First-principles data

Q: What does PBEsol give for Mg7HgSe6Te2 in Amm2?
A: The density is 4.058 g/cm³, the mean distance to the nearest neighbour is 2.602 Å, the lattice constant a is 4.317 Å, the lattice constant b is 17.26 Å, the lattice constant c is 12.08 Å and the mean distance from the Mg site to its 4 nearest neighbours is 2.632 Å.

Task: estimate the PBE result for a sheet of Ga2TeSe (remark: doubtful).
Answer: ionization energy 5.59 eV

Q: What does PBE give for 4H-Cu in P63/mmc (+0.5% uniaxial strain along [11-20]) (remark: doubtful: it includes the strain energy of another functional's geometry)?
A: The energy relative to the unstrained cell is -1.577 meV/atom.

Q: What does HSEsol give for C in Fd-3m?
A: The computed smallest direct gap is 6.987 eV.
When it is measured, the smallest direct gap is 7.3 eV (ultraviolet reflectance with Kramers-Kronig analysis).

Q: What does SevenNet-l3i5 (machine-learned potential) give for Y2TaNbO8 in C2 (+2.4% biaxial strain in the (010) plane, other dimensions held)?
A: The energy relative to the unstrained cell is 15.48 meV/atom and the mean in-plane stress, positive in tension is 7.606 GPa.

Q: What does PBEsol give for Mo3CrN4 in P-3m1 (+1.6% uniaxial strain along [1-100])?
A: The density of states within about 0.2 eV of the Fermi level is 0.571 states/eV per atom, the energy relative to the unstrained cell is 3.779 meV/atom and the uniaxial stress, positive in tension is 7.920 GPa.

Q: What does PBEsol give for NaSbP2 in Fd-3m (remark: doubtful; without LO-TO splitting)?
A: The highest zone-center phonon frequency is 348 cm-1.

Q: What does PBE give for NbWMo2 in Cmm2?
A: The longest distance from Nb to its first shell of neighbours is 3.251 Å.

Task: estimate the PBEsol result for Nb2CN in R-3m (-1.5% biaxial strain in the (0001) plane).
Answer: strain normal to the (0001) plane 1.432 %

Task: estimate the PBEsol result for Ge2SiN4 in Pm (+1% biaxial strain in the (001) plane).
Answer: mean electron effective mass 0.32 m_e

Q: What does rVV10 give for Ge2Sc2Te5 in P-3m1 (+3% uniaxial strain along [1-100], other dimensions held) (remark: doubtful)?
A: The mean electron effective mass is 0.43 m_e.

Task: estimate the LDA result for ordered In0.75Ga0.25Se0.75S0.25 in P3m1 (remark: doubtful: the gap is so narrow that the bands may be inverted).
Answer: hole mass (harmonic mean over directions) 0.096 m_e